Simulation summary

With HSE06+D3, we obtain for D023 zirconium trialuminide a volume of 16.4 Å³/atom. Experimentally, it has a volume of 17.26 Å³/atom (diffraction). With vdW-DF3-opt2, we obtain for zinc blende manganese monosulfide a volume of 19.9 Å³/atom. In the lab, it shows a volume of 21.95 Å³/atom (diffraction). Calculations on LaPd2As2 [I4/mmm] with SCAN yield an energy of formation of -1.01 eV/atom. With B3LYP, we obtain for Cu3CdTi4O12 [Im-3] a computed band gap of 3.22 eV. Calculations on alpha-elemental tin [Fd-3m] with r2SCAN+rVV10, corrected for spin-orbit coupling yield a computed band gap of 0.00 eV. In experiments on it, the band gap is 0.0 eV (α, 0 K). With HSE06 with spin-orbit coupling, we obtain for Na2In2GeSe6 [Cc] (on the r2SCAN+rVV10 structure) a computed least direct gap of 2.30 eV. In the lab, it shows a band gap of 2.47 eV (monoclinic). With PBE+U, we obtain for monoclinic aluminium molybdate a volume of 15.9 Å³/atom. Calculations on zinc-blende BeSe [F-43m] with revTPSS yield a volume of 17.2 Å³/atom. Calculations on AuBe5-type ZrNi5 [F-43m] with RPBE yield a longitudinal speed of sound of 5.78 km/s, a transverse speed of sound of 3.15 km/s and a Debye temperature of 445 K. Experimentally, it has a Debye temperature of 485 K (AuBe5 type). Calculations on strontium gallate [P21/c] with HSE06 hybrid DFT (remark: of the electrons alone, at long wavelengths) yield a refractive index of 1.74 and a birefringence of 0.0386. With r2SCAN meta-GGA, we obtain for hcp Y [P63/mmc] a longitudinal speed of sound of 4.26 km/s, a transverse speed of sound of 2.55 km/s and a Debye temperature of 260 K. When Y (P63/mmc) is measured, the longitudinal speed of sound is 4.3 km/s, the transverse speed of sound is 2.4 km/s and the Debye temperature is 214 K (298 K, calorimetric). With DFT-LDA, we obtain for rock salt chromium mononitride [Fm-3m] (remark: in its own antiferromagnetic order) a net moment of 0.00 μB/atom. Calculations on caesium silver indium chloride double perovskite with r2SCAN meta-GGA yield a cohesive energy of 3.11 eV per atom. Calculations on skutterudite CeOs4P12 with GGA-PBEsol yield a bulk modulus of 192 GPa. In experiments on CeOs4P12 (Im-3), the bulk modulus is 150 GPa (filled skutterudite, LaFe4P12 type, x-ray diffraction). With optB88-vdW, we obtain for rubidium metaborate [R-3c] a computed band gap of 4.07 eV. With r2SCAN+rVV10, we obtain for gamma′-Ni3Al [Pm-3m] a cohesive energy of 5.04 eV per atom. Experimentally, it has a cohesive energy of 4.62 eV per atom (L1_2). Calculations on Ca5(BO3)3F [Cm] (on the r2SCAN structure) with CAM-B3LYP yield a computed least direct gap of 9.21 eV. With r2SCAN meta-GGA, we obtain for rock salt calcium sulphide a computed band gap of 2.81 eV. Experimentally, it has a band gap of 4.4 eV. With BEEF-vdW, with its ensemble's spread, we obtain for CsCl-type TmAu an energy of formation of -0.85 eV/atom. With r2SCAN0, we obtain for PtHg [P4/mmm] a lattice constant a of 2.991 Å and a lattice constant c of 3.872 Å. As measured, it has a = 2.971, c = 3.825 Å (diffraction). Calculations on KInSe2 [C2/c] with RPBE yield a lattice constant a of 11.949 Å, a lattice constant b of 11.928 Å, a lattice constant c of 16.399 Å and a cell angle β of 100.38 degrees. Calculations on L12 scandium trialuminide with HSE06 hybrid DFT yield an energy of formation of -0.49 eV/atom. As measured, it has a formation enthalpy of -174 kJ/mol, or -0.451 eV/atom (L12 ordered cubic, 300 K). Calculations on hcp Tm [P63/mmc] with HSEsol (remark: 4f moments left out) yield a spin moment of Tm of 0.36 μB. As measured, Tm (P63/mmc) has an ordered moment of 7 μB (hexagonal, for Tm, neutron diffraction). Calculations on zero-dimensional perovskite tetracesium lead hexabromide [R-3c] with PBE0 (remark: the highest polar mode's) yield a TO phonon at Γ of 100 cm⁻¹.